crystal & symmetry & functional & remark & highest Γ-point phonon frequency [cm-1] & measured \\
\hline
tetragonal zircon BiVO4 & I41/amd & DFT-r2SCAN & without LO-TO splitting & 877 & highest zone-centre phonon = 858 cm⁻¹ (Raman) \\
LiAg2GaF6 & Fm-3m & DFT-r2SCAN & without LO-TO splitting & 571 & - \\
Cs2ZnGeCl6 & R3m & r2SCAN+rVV10 & without LO-TO splitting & 362 & - \\
MgCdSnSe4 & Pnma & DFT-r2SCAN & without LO-TO splitting & 279 & - \\